Simulation summary

Calculations on an isolated sheet of ordered Sn0.5Ge0.5S0.5Se1.5 (space group Pm) (1 ML) with r2SCAN+D3(BJ) (remark: doubtful) yield an electron affinity χ of 5.50 eV.
Calculations on a (111)-oriented surface of aluminium (16.2-Å-thick slab) with DFT (PBEsol) yield an electron work function of 4.10 eV. When it is measured, the work function is 4.25 eV (fcc, (111) face).
Calculations on Si4TaTi (space group C2/m) with PET-OMAD-S (machine-learned potential) yield a heat of formation of -0.55 eV/atom.
Calculations on rock-salt aluminium arsenide (space group Fm-3m) with LDA (VWN) yield a density of states within about 0.2 eV of the Fermi energy of 0.412 states/eV per atom and a Fermi velocity averaged over the Fermi surface of 7.494 10⁵ m/s.
With DFT (PBE), we obtain for InGaO3 (space group R-3) an a of 5.298 Å, a cell length c of 14.30 Å, a density of 6.666 g/cm3, a mean NN distance of 2.010 Å and a minimum interatomic distance of 1.980 Å.
Calculations on NSc3Se3 (space group P-62m) with DFT (PBEsol) yield a density of states within about 0.4 eV of the Fermi energy of 0.106 states/eV per atom.
Calculations on In5GaAl2P6Sb2 (space group Fmm2) with PET-OMat-S (machine-learned potential) yield a heat of formation of -0.26 eV/atom.
Calculations on the (001) surface of Ir2SbAsS2 (space group P21) (11.8 Å film) with DFT (PBE) (remark: doubtful: it includes the strain energy of another functional's geometry) yield a surface energy γ of 1.14 J m-2.